[PET-OMAD-S (machine-learned potential)] Br6MgSbTl (P312, #149): enthalpy of formation = -1.1 eV per atom
[GGA-PBEsol] AsMgP (C222, #21), +0.75% shear strain between [001] and [010]: optical transition energy (median) = 3.653 eV, ΔE vs. the undeformed cell = 0.102 meV atom⁻¹, stress in shear = 0.195 GPa
[r2SCAN+D3(BJ)] MoS8TiZr2 (P-3m1, #164): enthalpy of formation = -1.5 eV per atom
[HSE] perovskite MgGeO3 (Pnma): calculated E_g (direct) = 4.988 eV, optical transition energy (median) = 12.64 eV [observed: MgGeO3 (Pbca): optical gap 5.68 eV (polycrystal, 295 K, diffuse reflectance)]